Calculations on BaSbTe2F (space group P4/mmm) with DFT-r2SCAN yield a density of states within about 0.2 eV of the Fermi energy of 0.001 states/eV per atom, a modulus of rigidity (Hill average) of 24.43 GPa, a Hill-averaged Young's modulus of 62.58 GPa, a C11 of 108.2 GPa, a C12 of 19.64 GPa and a C13 of 15.83 GPa. Calculations on V3Re4Si (space group Pmmm) with DFT (LDA) yield a density of states within about 0.2 eV of the Fermi energy of 0.551 states/eV per atom. With DFT-r2SCAN, we obtain for NbW2 (space group Fd-3m) a density of states within about 0.2 eV of the Fermi energy of 1.001 states/eV per atom, a modulus of rigidity (Hill average) of 83.72 GPa, a Hill-averaged Young's modulus of 226.6 GPa, a C11 of 341.2 GPa, a C12 of 216.5 GPa and a C44 of 102.0 GPa. With SCAN, we obtain for YSc$_{2}$Pd$_{3}$ (space group #123) (pressure: 10 GPa) a density of states within about 0.2 eV of the Fermi energy of 0.555 states/eV per atom. With DFT-PBEsol, we obtain for WC-type NbN ([11$\bar{2}$0], [1$\bar{1}$00] shear strain component = +3%) a density of states within about 0.2 eV of the Fermi energy of 0.115 states/eV per atom, an elastic strain energy of 5.823 meV per atom and a σ$_{shear}$ of 5.839 GPa. With DFT-r2SCAN, we obtain for IrSn4 (space group Ccce) (-3.6% biaxial strain in the (010) plane, other dimensions held) (remark: doubtful) a density of states within about 0.2 eV of the Fermi energy of 0.278 states/eV per atom. With optB88-vdW, we obtain for HfPd (space group #129) (biaxially strained by +3% in the (110) plane, cell otherwise fixed) a density of states within about 0.2 eV of the Fermi energy of 0.935 states/eV per atom and a Fermi-surface average of v$_{F}$ of 2.244 10⁵ m/s. With DFT (LDA), we obtain for TaRu$_{4}$Au (space group #216) (in the TaFe$_{4}$Au lattice) a density of states within about 0.2 eV of the Fermi energy of 0.955 states/eV per atom. Calculations on LaRuPbSi (space group #11) (uniaxial [010] strain of +1%) with optB88-vdW yield a density of states within about 0.2 eV of the Fermi energy of 0.402 states/eV per atom. With r2SCAN-L, we obtain for ordered Hf$_{2.5}$Zr$_{0.5}$Rh$_{2}$ (space group #123) a density of states within about 0.2 eV of the Fermi energy of 0.774 states/eV per atom. Calculations on Pt2ZnGe2 (space group P-3m1) (at 2 GPa) with DFT-r2SCAN yield a density of states within about 0.2 eV of the Fermi energy of 0.387 states/eV per atom. Calculations on Mn$_{2}$Pt$_{3}$Au$_{3}$ (space group #47) with DFT-HSE06 yield a density of states within about 0.2 eV of the Fermi energy of 0.218 states/eV per atom, a spin polarisation near the Fermi level of 39.67 % and a largest atomic spin magnetic moment of 4.490 μB. With DFT-PBEsol, we obtain for Ir$_{3}$PbB (space group #166) a density of states within about 0.2 eV of the Fermi energy of 0.343 states/eV per atom. Calculations on LaGa$_{2}$ (space group #191) (uniaxial [1$\bar{1}$00] strain of +2%) with DFT-PBEsol yield a density of states within about 0.2 eV of the Fermi energy of 0.569 states/eV per atom, a Fermi-surface average of v$_{F}$ of 4.419 10⁵ m/s, an elastic strain energy of 4.161 meV per atom and an axial stress under uniaxial loading (tensile positive) of 2.887 GPa. With DFT-PBEsol, we obtain for NbTa$_{2}$VC$_{3}$ (space group #160) a density of states within about 0.2 eV of the Fermi energy of 0.478 states/eV per atom. With DFT (LDA), we obtain for MnCr$_{3}$Te$_{4}$ (space group #111) a density of states within about 0.2 eV of the Fermi energy of 1.056 states/eV per atom, a spin polarisation near the Fermi level of 12.60 %, a modulus of rigidity (Hill average) of 5.06 GPa, a Hill-averaged Young's modulus of 14.29 GPa, a C11 of 42.28 GPa and a C12 of 27.98 GPa. With DFT-PBEsol, we obtain for V$_{3}$Al$_{2}$C$_{2}$N$_{3}$ (space group #160) (-1% (10$\bar{1}$0) biaxial strain) a density of states within about 0.2 eV of the Fermi energy of 0.369 states/eV per atom, an elastic strain energy of 3.580 meV per atom and a mean biaxial stress (tension positive) of -6.655 GPa. With rev-vdW-DF2, we obtain for a nanosheet of PdNb$_{2}$S$_{6}$ a density of states within about 0.2 eV of the Fermi energy of 0.166 states/eV per atom. With DFT-r2SCAN, we obtain for W2Mo2Ni (space group P1) (+1.5% biaxial strain in the (001) plane) a density of states within about 0.2 eV of the Fermi energy of 0.922 states/eV per atom, an elastic strain energy of 5.520 meV per atom and a mean biaxial stress (tension positive) of 4.145 GPa. Calculations on InCoS$_{2}$ (space group #166) (in the AuCoS$_{2}$ lattice) with DFT-PBEsol yield a density of states within about 0.2 eV of the Fermi energy of 0.335 states/eV per atom, a Fermi-surface average of v$_{F}$ of 4.513 10⁵ m/s, a C11 of 190.4 GPa, a C12 of 96.73 GPa, a C13 of 95.09 GPa and a C33 of 342.7 GPa. Calculations on CaRu$_{2}$BGe$_{2}$ (space group #123) with DFT (LDA) yield a density of states within about 0.2 eV of the Fermi energy of 0.372 states/eV per atom. With DFT (LDA), we obtain for Ti$_{3}$Co$_{2}$Cu (space group #123) ([001], [100] shear strain component = +2.25%) a density of states within about 0.2 eV of the Fermi energy of 1.219 states/eV per atom. With DFT-HSE06, we obtain for VNbCo$_{6}$ (space group #187) a density of states within about 0.2 eV of the Fermi energy of 0.473 states/eV per atom. Calculations on Ag3CuAl4 (space group Pmmm) with MS1 yield a density of states within about 0.2 eV of the Fermi energy of 0.347 states/eV per atom. With vdW-DF2, we obtain for Sr2NiI (space group P21/m) (on the lattice of Sr2PtI) a density of states within about 0.2 eV of the Fermi energy of 0.533 states/eV per atom. Experiment gives InP (F-43m) a shear modulus of 34.3 GPa (isotropic average of measured elastic constants) and a Young's modulus of 89 GPa. Calculations on rock-salt InP (space group #225) with DFT-r2SCAN yield a density of states within about 0.2 eV of the Fermi energy of 0.506 states/eV per atom, a Fermi-surface average of v$_{F}$ of 7.008 10⁵ m/s, a modulus of rigidity (Hill average) of 42.05 GPa, a Hill-averaged Young's modulus of 108.3 GPa, a C11 of 165.2 GPa and a C12 of 45.42 GPa. Calculations on W2RuCu (space group P4/mmm) with SCAN yield a density of states within about 0.2 eV of the Fermi energy of 0.505 states/eV per atom and a Fermi-surface average of v$_{F}$ of 5.318 10⁵ m/s. Calculations on Al$_{4}$Se$_{3}$S$_{2}$ (space group #12) (in the In$_{4}$Se$_{3}$S$_{2}$ lattice) with DFT-PBEsol yield a density of states within about 0.2 eV of the Fermi energy of 0.270 states/eV per atom. Calculations on Pb$_{4}$SO$_{3}$ (space group #215) with DFT-PBEsol yield a density of states within about 0.2 eV of the Fermi energy of 0.214 states/eV per atom. Calculations on Zr$_{2}$AgNi$_{3}$In$_{2}$ (space group #115) with SOGGA11 yield a density of states within about 0.2 eV of the Fermi energy of 0.730 states/eV per atom. Calculations on HgMgSe2 (space group Pmmn) with vdW-DF3-opt2 yield a density of states within about 0.2 eV of the Fermi energy of 0.217 states/eV per atom. Calculations on Mg2TaO3 (space group P-3m1) with WC yield a density of states within about 0.2 eV of the Fermi energy of 0.146 states/eV per atom.